Q: What does B1WC give for barium zinc selenide (Ba3ZnSe4) (R-3c) ([0001] axis strained uniaxially by -0.8%)?
A: The calculated band gap E_g is 2.74 eV.

Q: What does HISS give for MnLaSbO6 (P312)?
A: The net magnetic moment μ is 0.33 μB/atom.

Task: estimate the r²SCAN result for MnNi7 intermetallic (Im-3m).
Answer: V/N 10.9 Å^3/atom

Task: estimate the r²SCAN result for HfTi2Se6 (C2/m) (-2.4% biaxial strain in the (001) plane).
Answer: length of lattice vector a 12.33 Å, lattice parameter b 4.772 Å, lattice parameter c 8.353 Å, volumetric mass density 5.791 g/cm³, mean nearest-neighbour distance 2.528 Å and shortest Ti–X distance (X in the first shell) 2.485 Å

Q: What does PET-OMat-S+D3(BJ) (machine-learned potential) give for calcium lead bromide (Ca2PbBr6) (P-31m)?
A: The V/N is 33.2 Å^3/atom.

Task: estimate the PET-MAD-S 1.6 (machine-learned potential) result for vanadium selenide (V5Se4) (I4/m) (+1.5% (001) biaxial strain).
Answer: V/N 16.2 Å^3/atom

Task: estimate the r²SCAN result for HfFeZn4 intermetallic (F-43m).
Answer: calculated band gap E_g 0.51 eV

Q: What does GGA-PBEsol give for gold gallium antimonide (Au2GaSb2) (Cmc21)?
A: The bulk modulus B is 64 GPa.

Task: estimate the PET-MAD-S 1.6 (machine-learned potential) result for Cu3CS4 (I-42m) ([001] axis strained uniaxially by +1%).
Answer: elastic strain energy 0.381 meV per atom and uniaxial tensile stress (negative in compression) 0.800 GPa

Task: estimate the r²SCAN result for Ni5GeSi (P4/mmm) (+2% biaxial strain parallel to (110), zero out-of-plane strain).
Answer: mean nearest-neighbour distance 2.360 Å, shortest Ni–X distance (X in the first shell) 2.294 Å and distance from Ni to its farthest first-shell neighbor 2.771 Å

Q: What does HSE give for molybdenum arsenide (Mo2As3) (C2/m) ([001] axis strained uniaxially by -2%)?
A: The calculated band gap E_g is 0.00 eV.

Task: estimate the GGA-PBEsol result for Mn3Cu2Zn3 intermetallic (Immm).
Answer: V/N 12.5 Å^3/atom

Q: What does BEEF-vdW give for Cd4ZnS5 (I-4m2) (-2.4% biaxial strain in the (001) plane)?
A: The V/N is 24.8 Å^3/atom.

Q: What does HSE give for ruthenium chromium antimonide (RuCrSb2) (Pmc21)?
A: The calculated band gap E_g is 0.00 eV.

Task: estimate the GGA-PBEsol result for magnesium zinc telluride (Mg3Zn2Te5) (Cm) (lattice fixed to that of Cd3Zn2Te5).
Answer: mean nearest-neighbour distance 2.689 Å and average distance from the Mg site to its 4 nearest neighbors 2.791 Å

Q: What does HSE give for titanium tin platinum phosphide (TiSnPt10P2) (I4/mmm)?
A: The calculated band gap E_g is 0.00 eV.

Task: estimate the GGA-PBEsol result for UPSe (P4/nmm) (uniaxial strain ∥ [001]: +2.4%, transverse dimensions constant).
Answer: mean nearest-neighbour distance 2.803 Å, shortest U–X distance (X in the first shell) 2.852 Å and distance from U to its farthest first-shell neighbor 3.130 Å

Q: What does r²SCAN+D4 give for Kr (Im-3m)?
A: The V/N is 48.0 Å^3/atom.

Task: estimate the optB88-vdW result for palladium telluride (PdTe) (Fm-3m) (+0.5% (001) biaxial strain).
Answer: calculated band gap E_g 0.00 eV
Measurements on unstrained PdTe (P63/mmc) find a band gap of 0 eV (a metal, no gap).

Task: estimate the optB86b-vdW result for chromium molybdenum vanadium nitride (Cr2MoVN4) (P-6m2) (-0.75% (0001) biaxial strain).
Answer: density of states within about 0.2 eV of the Fermi energy 0.505 states/eV per atom

Q: What does GGA-PBEsol give for AlMn2B2 MAB phase (Cmmm) (-2.4% (100) biaxial strain)?
A: The length of lattice vector a is 2.914 Å, the lattice parameter b is 10.73 Å, the lattice parameter c is 2.731 Å, the volumetric mass density is 6.162 g/cm³, the mean nearest-neighbour distance is 1.980 Å and the shortest Al–X distance (X in the first shell) is 2.210 Å.
Measurements on AlMn2B2 (Cmmm) find a = 2.921, b = 11.071, c = 2.897 Å (single crystal, 296 K, single-crystal X-ray diffraction, on the paper's own axes).

Q: What does LAK give for Au5Zn4Sn (P4/mmm) (remark: doubtful)?
A: The density of states within about 0.2 eV of the Fermi energy is 0.257 states/eV per atom.

Q: What does rev-vdW-DF2 give for tin tungsten molybdenum selenide (Sn2WMoSe8) (P3m1) (applied [0001]–[1-100] shear of +6.75%)?
A: The density of states within about 0.4 eV of the Fermi energy is 0.291 states/eV per atom, the elastic strain energy is 2.504 meV per atom and the shearing stress (τ) is 0.444 GPa.

Task: estimate the r²SCAN result for NaUO4 (R-3m) (+2.4% biaxial strain in the (0001) plane).
Answer: density of states within about 0.2 eV of the Fermi energy 0.398 states/eV per atom, elastic strain energy 13.08 meV per atom and avg. in-plane stress (+ = tension) 6.221 GPa